At the HSE06+SOC level, holes in the valence band of AgHfVO5 (silver hafnium vanadium oxide) (#15) (remark: The holes are so heavy that they may hop rather than move in bands, which the calculation assumes) shows a Seebeck coefficient at 300 K (doping 1e+18 per cm³) of 754 μV/K, a Seebeck coefficient at 300 K (doping 1e+19 per cm³) of 556 μV/K, a Seebeck coefficient at 300 K (doping 1e+20 per cm³) of 358 μV/K and a Seebeck coefficient at 300 K (doping 1e+21 per cm³) of 160 μV/K. At the r²SCAN level, La2Zr2O5S2 (#139) shows a calculated band gap of 2.6 eV. At the r²SCAN level, AgTaWO6 (silver tantalum tungsten oxide) (#146) shows a largest longitudinal e of 9.42 C/m², a size of hydrostatic d of 14.1 pC/N, a largest longitudinal g of 90.6 mV m/N, a largest thickness coupling k2 of 51.6 % and a largest shear thickness coupling k2 of 90.6 %. At the r²SCAN level, intermetallic YRhAl (#62) shows an electron phonon coupling lambda of 0.54, a three lowest branches share of lambda of 30 %, a superconducting temperature of 1.3 K, a superconducting temperature anisotropic of 1.5 K, a superconducting temperature by McMillan's formula of 1.6 K and a superconducting temperature by Allen and Dynes formula of 1.6 K. At the HSE level, SrLaAgTe2Se (#63) shows an electronic permittivity of 7.36, a refractive index of 2.71, a birefringence of 0.058, a reflectance below the gap of 0.213 and an electronic polarisability of 29.5 Å³ per formula unit. At the r²SCAN+SOC level, n-type carriers in K2HgO2 (potassium mercury oxide) (#139) shows a Seebeck coefficient at 900 K (doping 1e+18 per cm³) of -735 μV/K, a Seebeck coefficient at 900 K (doping 1e+19 per cm³) of -537 μV/K, a Seebeck coefficient at 900 K (doping 1e+20 per cm³) of -338 μV/K and a Seebeck coefficient at 900 K (doping 1e+21 per cm³) of -145 μV/K. According to HSE06+SOC, holes in the valence band of Pd3TlH (palladium thallium hydride) (#221) has a highest power factor over relaxation time (300 K) of 1.4 ×10¹⁰ W/(m K² s), a highest power factor over relaxation time (600 K) of 5.4 ×10¹⁰ W/(m K² s) and a highest power factor over relaxation time (900 K) of 12 ×10¹⁰ W/(m K² s). According to r²SCAN+SOC, holes in the valence band of Rb2PO3F (#62) (remark: The holes are so heavy that they may hop rather than move in bands, which the calculation assumes) has a highest power factor over relaxation time (300 K) of 7.8 ×10¹⁰ W/(m K² s), a highest power factor over relaxation time (600 K) of 8.1 ×10¹⁰ W/(m K² s) and a highest power factor over relaxation time (900 K) of 6.7 ×10¹⁰ W/(m K² s). At the r²SCAN level, MgZn2N2 (P-3m1) shows a rms displacement at 298 K (Mg, c) of 0.095 Å, a rms displacement at 298 K (Mg, perpendicular to c) of 0.103 Å, a rms displacement at 298 K (Zn, c) of 0.109 Å, a rms displacement at 298 K (Zn, perpendicular to c) of 0.082 Å, a rms displacement at 298 K (N, c) of 0.100 Å and a rms displacement at 298 K (N, perpendicular to c) of 0.073 Å. At the r²SCAN level, alpha-Bi2O3 shows a strongest infrared line of 189 cm-1, a strongest infrared line's intensity of 843 km/mol, a total infrared intensity of 5363 km/mol and a highest polar longitudinal frequency of 568 cm-1. At the r²SCAN level, La2O2(O2) (#38) (remark: signs depend on the cell's orientation) shows an ions' part of the Pockels coefficient (r13) of 2.41 pm/V, an ions' part of the Pockels coefficient (r42) of -0.74 pm/V, an ions' part of the Pockels coefficient (r33) of 1.64 pm/V, an ions' part of the Pockels coefficient (r51) of 0.57 pm/V and an ions' part of the Pockels coefficient (r23) of 0.92 pm/V. At the r²SCAN+rVV10 level, MnGa2Te3S (#1) (T/K = 600) shows a lattice thermal conductivity within one 100 nm grain (a) of 1.4 W/(m K), a lattice thermal conductivity within one 100 nm grain (b) of 1.4 W/(m K) and a lattice thermal conductivity within one 100 nm grain (c) of 1.7 W/(m K). At the HSE06+SOC level, holes in the valence band of GaGeF5 (#71) shows a Seebeck coefficient at 900 K (doping 1e+18 per cm³) of 786 μV/K, a Seebeck coefficient at 900 K (doping 1e+19 per cm³) of 587 μV/K, a Seebeck coefficient at 900 K (doping 1e+20 per cm³) of 389 μV/K and a Seebeck coefficient at 900 K (doping 1e+21 per cm³) of 193 μV/K. According to r²SCAN, Sr5(PO4)3F (#176) (T/K = 300) has a lattice thermal conductivity (a) of 1.3 W/(m K), a lattice thermal conductivity (b) of 1.3 W/(m K) and a lattice thermal conductivity (c) of 1.4 W/(m K). When it is measured, the thermal conductivity is 2 W/(m K) (undoped) and the thermal conductivity is 2 W/(m K) (single crystal). At the r²SCAN+SOC level, AgCuIn2Te4 (silver copper indium telluride) (#121) (remark: The undoped crystal's own electrons and holes change the coefficient by 10 μV/K or more up to 10¹⁸ per cm³ at 300 K, up to 10¹⁹ at 600 K and up to 10²⁰ at 900 K, and the second set's often at heavier doping and lower temperature too. Those values, of which some even have their sign reversed, hang on the gap, and on giving electrons and holes the same relaxation time. r2SCAN usually makes a gap too narrow. HSE06 gives these bands a gap of 0.52 eV) shows a undoped carriers of each sign (300 K) of 1.8e+17 per cm³, a undoped carriers of each sign (600 K) of 2.4e+18 per cm³ and a undoped carriers of each sign (900 K) of 9.9e+18 per cm³. At the r²SCAN+SOC level, electrons in BaIrP (P213) (remark: The undoped crystal's own electrons and holes change the coefficient by 10 μV/K or more up to 10²¹ per cm³ at 300 K, up to 10²¹ at 600 K and up to 10²¹ at 900 K, and the second set's often at heavier doping and lower temperature too. Those values, of which some even have their sign reversed, hang on the overlap, and on giving electrons and holes the same relaxation time. r2SCAN can close a real gap. HSE06 gives these bands no gap) shows a Seebeck coefficient at 600 K (doping 1e+18 per cm³) of 1 μV/K, a Seebeck coefficient at 600 K (doping 1e+19 per cm³) of 1 μV/K, a Seebeck coefficient at 600 K (doping 1e+20 per cm³) of 0 μV/K and a Seebeck coefficient at 600 K (doping 1e+21 per cm³) of -2 μV/K. According to r²SCAN and r²SCAN+rVV10, CdC2O4·3H2O (#2) has a highest polar longitudinal frequency of 3674 cm-1. According to HSE06+SOC, holes in the valence band of La4Ti3O12 (lanthanum titanium oxide) (#148) has a Seebeck coefficient at 600 K (doping 1e+18 per cm³) of 777 μV/K, a Seebeck coefficient at 600 K (doping 1e+19 per cm³) of 578 μV/K, a Seebeck coefficient at 600 K (doping 1e+20 per cm³) of 381 μV/K and a Seebeck coefficient at 600 K (doping 1e+21 per cm³) of 189 μV/K. According to r²SCAN, KSb4F13 (#82) has a rms displacement at 298 K (K, c) of 0.140 Å, a rms displacement at 298 K (K, perpendicular to c) of 0.208 Å, a rms displacement at 298 K (Sb, c) of 0.142 Å, a rms displacement at 298 K (Sb, perpendicular to c) of 0.133 Å, a rms displacement at 298 K (F, c) of 0.167 Å and a rms displacement at 298 K (F, perpendicular to c) of 0.164 Å. At the r²SCAN+rVV10 and r²SCAN level, Ba3Ag2Te4 (barium silver telluride) (#12) shows a mean longitudinal polar phonon of 16 meV. At the HSE06+SOC level, n-type carriers in Sn2OF5 (#12) shows a Seebeck coefficient at 300 K (doping 1e+18 per cm³) of -402 μV/K, a Seebeck coefficient at 300 K (doping 1e+19 per cm³) of -211 μV/K and a Seebeck coefficient at 300 K (doping 1e+20 per cm³) of -68 μV/K. According to r²SCAN+rVV10, ZrS3 (P21/m) (at 300 K) has a frequency below which heat is carried (50%) of 65 cm-1 and a frequency below which heat is carried (90%) of 153 cm-1. According to r²SCAN, β-ZnP2O6 has a mean on site force constant (Zn) of 189 N/m, a mean on site force constant (P) of 1047 N/m and a mean on site force constant (O) of 404 N/m. According to r²SCAN+SOC, holes in the valence band of ordered Ga0.75Al0.25P (#215) has a Seebeck coefficient at 300 K (doping 1e+18 per cm³) of 538 μV/K, a Seebeck coefficient at 300 K (doping 1e+19 per cm³) of 343 μV/K, a Seebeck coefficient at 300 K (doping 1e+20 per cm³) of 168 μV/K and a Seebeck coefficient at 300 K (doping 1e+21 per cm³) of 48 μV/K. At the r²SCAN+rVV10 level, beta-MgCl2 shows a formation energy of -2.2 eV/atom. Experiment gives MgCl2 (R-3m) a formation enthalpy of -641.7 kJ/mol (298 K, reviewed thermochemical data). According to r²SCAN and r²SCAN+rVV10, GeAs2 (#55) has a static dielectric constant of 13. According to r²SCAN, Sr3SmRhO6 (R-3c) has an isochoric specific heat at 298 K of 0.375 J/(g K). According to r²SCAN+U, Na2CrF4 (sodium chromium fluoride) (#14) (T/K = 300) has a median free path (heat carriers) of 5.4 nm, a median speed (heat carriers) of 2.5 km/s and a median lifetime (heat carriers) of 1.9 ps. At the r²SCAN level, SrHCl (#129) shows an energy above hull of 0.0 meV/atom, a cohesive energy of 3.63 eV/atom and a density of 3.51 g/cm³. As measured, it has a density of 3.48 g/cm³ (PbClF type, 298 K). According to r²SCAN, Al2CS (P-4m2) has a vibrational free energy (50 K) of 74 meV/atom, a vibrational free energy (100 K) of 74 meV/atom, a vibrational free energy (200 K) of 68 meV/atom, a vibrational free energy (298 K) of 55 meV/atom, a vibrational free energy (600 K) of -19 meV/atom and a vibrational free energy (1000 K) of -171 meV/atom. According to r²SCAN+SOC, antiperovskite Sc3TlC (remark: The undoped crystal's own electrons and holes change the coefficient by 10 μV/K or more up to 10²⁰ per cm³ at 300 K, up to 10²⁰ at 600 K and up to 10²¹ at 900 K, and the second set's often at heavier doping and lower temperature too. Those values, of which some even have their sign reversed, hang on the overlap, and on giving electrons and holes the same relaxation time. r2SCAN can close a real gap. HSE06 gives these bands no gap) has a undoped conductivity over relaxation time (300 K) of 4.2 ×10¹⁸ per Ω m s, a undoped conductivity over relaxation time (600 K) of 8.2 ×10¹⁸ per Ω m s and a undoped conductivity over relaxation time (900 K) of 14 ×10¹⁸ per Ω m s. According to r²SCAN+SOC, n-type carriers in TeSe2 (#166) (remark: The undoped crystal's own electrons and holes change the coefficient by 10 μV/K or more up to 10¹⁸ per cm³ at 300 K, up to 10¹⁹ at 600 K and up to 10¹⁹ at 900 K, and the second set's often at heavier doping and lower temperature too. Those values hang on the gap, and on giving electrons and holes the same relaxation time. r2SCAN usually makes a gap too narrow. HSE06 gives these bands a gap of 0.21 eV) has a Seebeck coefficient at 300 K (doping 1e+18 per cm³) of -136 μV/K, a Seebeck coefficient at 300 K (doping 1e+19 per cm³) of -70 μV/K and a Seebeck coefficient at 300 K (doping 1e+20 per cm³) of -30 μV/K.